Formula & Symmetry & Functional & Remark & Calculated VBM–CBM gap [eV] & experiment \\
\hline
tetragonal Cd$_3$Cs$_7$Br$_{13}$ & I4/mcm & r²SCAN+rVV10 & - & 3.63 & - \\
monoclinic NaFe(SO$_4$)F·2H$_2$O & P2$_1$/m & r²SCAN+U & - & 3.60 & - \\
orthorhombic PdNiTe & Pnma & r2SCAN & - & 0.00 & - \\
orthorhombic CuCa$_2$F$_6$ & Cmce & r2SCAN & - & 2.38 & - \\
CoSbS & Pbca & r2SCAN & - & 0.64 & band gap = 0.5 eV (pararammelsbergite type, thermal gap, from data above 600 K, resistivity vs temperature) \\
monoclinic SeOF$_2$ & P2$_1$ & r²SCAN+rVV10 & - & 4.83 & - \\
monoclinic C$_4$H$_8$BNaO$_4$ & C2/c & r²SCAN+rVV10 & - & 4.90 & - \\
beta-Hg$_3$K$_2$Ge$_2$S$_8$ & - & r²SCAN+rVV10 & - & 1.72 & band gap = 2.7 eV (monoclinic) \\
InNbF6 & Fm-3m & r2SCAN & - & 3.18 & - \\
monoclinic TeO$_2$ & C2 & r2SCAN & - & 3.50 & TeO2 (amorphous): optical gap = 3.79 eV (bulk glass) \\
rhombohedral ordered Cd$_{0.5}$Zn$_{0.5}$Se$_{0.5}$S$_{0.5}$ & R3m & r2SCAN & - & 1.11 & Cd0.5Zn0.5Se0.5S0.5 (wurtzite, P63mc): band gap = 2.43 eV (film, 300 K, optical transmission) \\
BaSrZn2O2Te2 & P3m1 & r2SCAN & - & 2.54 & - \\
KSbB2O6 & Cc & r2SCAN & - & 3.87 & - \\
AgSCN & C2/c & r2SCAN & - & 2.69 & AgSCN (C2/c): band gap = 3.4 eV (powder, nanostructure, diffuse reflectance) \\
orthorhombic MnNa$_5$O$_4$ & Pmn2$_1$ & r²SCAN+U & - & 1.88 & - \\
β-ErLiO$_2$ & - & r2SCAN & 4f levels left out & 4.85 & - \\
monoclinic SnMn$_2$Sr$_2$O$_8$ & C2/m & r²SCAN+U & - & 2.08 & - \\
cubic BaTe & Pm$\bar{3}$m & r²SCAN+rVV10 & - & 1.11 & - \\
orthorhombic MoAlSr$_4$O$_8$ & Cmmm & r²SCAN+U & - & 1.06 & - \\
cubic Mg$_2$Ag$_2$F$_7$ & Fd$\bar{3}$m & r2SCAN & - & 0.00 & - \\
monoclinic Mg$_2$Ba$_2$P$_3$ & C2/m & r²SCAN+rVV10 & - & 0.56 & - \\
orthorhombic ZnSeO$_3$ & Pnma & r2SCAN & - & 4.19 & - \\
BaOsO3 & Pm-3m & r2SCAN & - & 0.00 & band gap = 0 eV (a metal, no gap) \\
HgWO4 & C2/c & r2SCAN & - & 2.72 & - \\
monoclinic NaYPO$_4$F & C2/m & r2SCAN & - & 6.43 & - \\
hexagonal Nb$_3$FeS$_6$ & P6$_3$22 & r2SCAN & - & 0.00 & - \\
monoclinic AgAlS$_2$O$_8$ & C2/m & r2SCAN & - & 4.11 & - \\
Sr2InGaS5 & Cmc21 & r2SCAN & - & 2.24 & - \\
BaNb7O9 & P4/mmm & r2SCAN & - & 0.00 & - \\
rhombohedral HfTl$_3$F$_7$ & R3m & r2SCAN & - & 3.68 & - \\
tetragonal CuRb$_3$F$_6$ & I4/m & r2SCAN & - & 2.30 & - \\
monoclinic SnTiO$_3$ & P2$_1$/m & r²SCAN+rVV10 & - & 2.23 & SnTiO3 (R-3): band gap = 1.82 eV (powder, diffuse reflectance) \\